DFT results

When quadruple perovskite CaCu3Mn4O12 (Im-3) is calculated with WC, the largest local spin magnetic moment μ_spin is 2.453 μ_B.
When Y2MnAsO8 (I-4m2) is calculated with r2SCAN+rVV10, the largest local spin magnetic moment μ_spin is 1.532 μ_B.
We ran rVV10 on a neutral vacancy on the H sublattice (V_H) (site 1 of 3) in LiH3NI (P21, #4) (24-atom cell) (remark: doubtful: differences from other cells or methods may come from unequal k-meshes, smearings or other settings) and found that its largest local spin magnetic moment μ_spin is 0.290 μ_B.
When a two-dimensional crystal of NiC4N2H8O4 (C2/m, #12) (1 layer) is calculated with rVV10, the largest local spin magnetic moment μ_spin is 1.583 μ_B.
When Ca2CuFeO3Se (P4/nmm) is calculated with HSE06, the largest local spin magnetic moment μ_spin is 4.035 μ_B. In the lab, Ca2CuFeO3Se (P-42m) shows an ordered moment of 4.02 μB (for Fe, 8 K, neutron powder diffraction).
When the (100) surface plane of Sr2Cu2CoO2S2 (I4/mmm, #139) (5.7 Å film) is calculated with HSE12, the largest local spin magnetic moment μ_spin is 2.574 μ_B.
We ran LDA on the (010) surface of Ga2V2O7 (C2/m) (12.8 Å film) and found that its largest local spin magnetic moment μ_spin is 0.922 μ_B.
We ran BLYP on Zn2CrAl3O8 (R-3m, #166) and found that its largest local spin magnetic moment μ_spin is 2.693 μ_B.
We ran r2SCAN on ScNiNO (Pmmm, #47) and found that its largest local spin magnetic moment μ_spin is 1.526 μ_B.
When BaFe2F8 (C2, #5) is calculated with mBEEF, the largest local spin magnetic moment μ_spin is 4.245 μ_B.
We ran r2SCAN+rVV10 on a two-dimensional crystal of MnPtSe4 (C2/m, #12) (1 layer) (remark: not the ground state) and found that its largest local spin magnetic moment μ_spin is 3.337 μ_B.
We ran PBEsol on the (110) surface plane of calcium iridate (Cmcm, #63) (12.1 Å film) (remark: doubtful) and found that its largest local spin magnetic moment μ_spin is 0.000 μ_B.
When the (010) surface plane of cupric molybdate-III (9.7 Å film) is calculated with r2SCAN (remark: not the ground state; doubtful: two programs disagree under PBEsol), the largest local spin magnetic moment μ_spin is 0.699 μ_B.
We ran LDA on OsHBr2Cl4 (C2/m, #12) and found that its largest local spin magnetic moment μ_spin is 0.000 μ_B.
We ran r2SCAN on a neutral vacancy on the O sublattice (V_O) (site 1 of 3) in nickel metasilicate (C2/c, #15) (40-atom cell) and found that its largest local spin magnetic moment μ_spin is 1.713 μ_B.
When Pd2CoCuO4 (P2/m, #10) is calculated with AM05 (remark: doubtful: the smearing may have much effect on the result), the largest local spin magnetic moment μ_spin is 0.002 μ_B.
When As at the S position (As_S) (site 1 of 4) in CsCrP2S7 (C2, #5) (1 in 28) is calculated with r2SCAN+rVV10, the largest local spin magnetic moment μ_spin is 2.838 μ_B.
We ran MS0 on a two-dimensional crystal of CdI2-type vanadium dibromide (2 layers) (remark: not the ground state) and found that its largest local spin magnetic moment μ_spin is 2.681 μ_B.
When Mg4CuO5 (I4/m, #87) is calculated with HSE06, the largest local spin magnetic moment μ_spin is 0.771 μ_B.
When MgMnO2 (C2/m, #12) is calculated with r2SCAN+rVV10, the largest local spin magnetic moment μ_spin is 4.363 μ_B.
We ran HSE06+D3(BJ) on Bi substituting for Sn in NbV2Sn2S10 (P-3m1) (1 in 6) and found that its largest local spin magnetic moment μ_spin is 1.249 μ_B.
We ran EV93 on MgRhF6 (R-3, #148) and found that its largest local spin magnetic moment μ_spin is 0.698 μ_B.
We ran PBEsol on a neutral N vacancy (site 1 of 3) in Sr2CaWN4 (Pmn21) (32-atom cell) (remark: doubtful: the result may have an error that comes from the set-up or the analysis) and found that its largest local spin magnetic moment μ_spin is 0.031 μ_B.
When Ta2VO6 (C2/m, #12) is calculated with r2SCAN-L, the largest local spin magnetic moment μ_spin is 2.622 μ_B.
We ran optB88-vdW on BaH2Cu3V2O10 (C2/m) (remark: not the ground state) and found that its largest local spin magnetic moment μ_spin is 0.002 μ_B.
When a two-dimensional crystal of Ca2MnBr6 is calculated with r2SCAN, the largest local spin magnetic moment μ_spin is 4.632 μ_B.
We ran PBEsol on Mg2IrInO6 (R3, #146) (remark: not the ground state) and found that its largest local spin magnetic moment μ_spin is 0.925 μ_B.
We ran PBEsol on the (010) surface plane of Ag2MnCr2S6 (C2/m, #12) (15.4 Å film) and found that its largest local spin magnetic moment μ_spin is 3.017 μ_B.
When Rb2MoCl4Br2 (I4/mmm, #139) is calculated with HISS, the largest local spin magnetic moment μ_spin is 1.551 μ_B.
We ran LDA+U on Eu2CN2Cl2 (C2/m) and found that its largest local spin magnetic moment μ_spin is 6.750 μ_B.
We ran r2SCAN on the (101) surface of Fe5Al4Si (P4/mmm) (8.3 Å film) and found that its largest local spin magnetic moment μ_spin is 2.940 μ_B.
When the (110) surface plane of RbCrCl3 (C2/c, #15) (12.0 Å film) is calculated with r2SCAN (remark: not the ground state), the largest local spin magnetic moment μ_spin is 3.586 μ_B.